First-principles data

MS2 run on orthorhombic molybdenum digermanide (#70) (remark: doubtful: it relaxed to a cell whose proportions differ from the given one's by over 8%) finished: density of states within about 0.2 eV of the Fermi level = 0.392 states/eV per atom
DFT (r2SCAN) run on orthorhombic AgCuSn intermetallic (#38) finished: density = 8.642 g/cm³, mean distance to the nearest neighbour = 2.694 Å, lattice constant a = 3.016 Å, lattice constant b = 2.930 Å, lattice constant c = 12.61 Å, mean distance from the Cu site to its 11 nearest neighbours = 2.918 Å
TASK run on tetragonal zinc thallium selenide ZnTl2Se4 (#111) finished: hole mass (harmonic mean over directions) = 0.259 m_e
mBEEF run on ScGa2AlN4 (Cmmm), +1% biaxial strain in the (010) plane finished: energy relative to the unstrained cell = 2.710 meV/atom, mean in-plane stress, positive in tension = 3.310 GPa
hybrid DFT (HSE06) run on cubic diplatinum silicide (#225) finished: density of states within about 0.2 eV of the Fermi level = 0.466 states/eV per atom, mean Fermi velocity = 6.503 10⁵ m/s
LDA (VWN) run on Sc3Se2S2 (C2/m) finished: density of states within about 0.2 eV of the Fermi level = 0.302 states/eV per atom
vdW-DF3-opt1 run on monoclinic HfZr2S4Se2 (#8) finished: volume = 22.9 Å³/atom
DFT (PBEsol) run on tetragonal Rb2MgSiTe4 (#121) finished: shear modulus (Hill average) = 9.86 GPa, Young's modulus (Hill average) = 25.12 GPa, elastic constant C11 = 31.52 GPa, elastic constant C12 = 10.92 GPa, elastic constant C13 = 8.63 GPa
r2SCANh run on tetragonal LaLuCu2O2Se2 (#99) finished: calculated band gap = 2.16 eV
PET-OMat-S (machine-learned potential) run on CoCuAu8 (Cmmm) (remark: not the ground state; doubtful: it relaxed to a cell whose proportions differ from the given one's by over 8%) finished: volume = 16.7 Å³/atom
DFT (PBEsol) run on hexagonal BaZnBO3F (#174) finished: lowest optical phonon at the zone centre (negative if imaginary) = 113.4 cm⁻¹, mean electronic relative permittivity = 3.125, long-wavelength refractive index (mean over directions) = 1.768, birefringence (extraordinary less ordinary index) = -0.050
HSEsol run on V2MoFe (Fm-3m) finished: density of states within about 0.2 eV of the Fermi level = 0.234 states/eV per atom, shear modulus (Hill average) = 134.3 GPa, Young's modulus (Hill average) = 344.9 GPa, elastic constant C11 = 531.8 GPa, elastic constant C12 = 134.2 GPa, elastic constant C44 = 102.7 GPa
hybrid DFT (HSE06) run on tetragonal MgAg2GeSe4 (#82), uniaxial strain ∥ [100]: +0.8% finished: lowest optical phonon at the zone centre (negative if imaginary) = 27.17 cm⁻¹
DFT (PBEsol) run on LaPbSbO6 (P312), at 5 GPa finished: volume = 14.3 Å³/atom
hybrid DFT (HSE06) run on tetragonal Sc3RhIn2 intermetallic (#123) finished: calculated band gap = 0.00 eV
hybrid DFT (HSE06) run on tetragonal zirconium palladium silicide Zr2PdSi2 (#127) finished: density of states within about 0.2 eV of the Fermi level = 0.295 states/eV per atom
DFT (PBEsol) run on tetragonal ordered MgSe0.5Te0.5 (#122) finished: energy of formation = -1.01 eV/atom
hybrid DFT (HSE06) run on rhombohedral lead cadmium tin telluride Pb3CdSnTe5 (#160) finished: calculated band gap = 0.59 eV
DFT (PBEsol) run on rhombohedral ordered In0.6Ga0.4As0.2Sb0.8 (#160) finished: density of states within about 0.2 eV of the Fermi level = 0.042 states/eV per atom
hybrid DFT (HSE06) run on ScZr4Mg (Cmmm) finished: lowest optical phonon at the zone centre (negative if imaginary) = 104.4 cm⁻¹
hybrid DFT (HSE06) run on cubic CrFeCoPb intermetallic (#216) (remark: doubtful) finished: volume = 17.7 Å³/atom
BLYP run on tetragonal Y3Ir2Pd intermetallic (#123) (remark: doubtful) finished: density of states within about 0.2 eV of the Fermi level = 0.545 states/eV per atom
DFT (r2SCAN) run on L10 IrMn, uniaxial strain ∥ [001]: +2.25% finished: mean transverse strain = -0.717 %
BEEF-vdW run on YRuSi (P-6m2) (remark: without LO-TO splitting) finished: top optical phonon = 359 cm-1
hybrid DFT (HSE06) run on hexagonal tin(II) sulfide (#186) finished: calculated smallest direct gap = 0.796 eV; vs observed: SnS (Pnma): smallest direct gap = 1.23 eV (20 K, photoreflectance)
HISS run on orthorhombic Cu2GeSSe2 (#36) finished: volume = 20.5 Å³/atom
DFT (PBEsol) run on tetragonal Mn3AsTe4 (#121) (remark: not the ground state) finished: net moment = 1.73 μB/atom
DFT (PBEsol) run on hexagonal Pt3Pd3Ge2Si (#174) finished: density of states within about 0.2 eV of the Fermi level = 0.193 states/eV per atom, shear modulus (Hill average) = 48.33 GPa, Young's modulus (Hill average) = 134.2 GPa, elastic constant C11 = 265.9 GPa, elastic constant C12 = 184.3 GPa, elastic constant C13 = 182.0 GPa
hybrid DFT (HSE06) run on cubic Nb3Co intermetallic (#225) finished: energy of formation = 0.20 eV/atom
optB88-vdW run on tetragonal cadmium cobalt phosphide CdCo2P2 (#139) finished: density of states within about 0.2 eV of the Fermi level = 0.690 states/eV per atom
DFT (PBEsol) run on rhombohedral VZrCN (#166) finished: energy of formation = -1.06 eV/atom
PET-OMAD-S (machine-learned potential) run on Pb4SeS3 (Pm-3m) finished: volume = 26.4 Å³/atom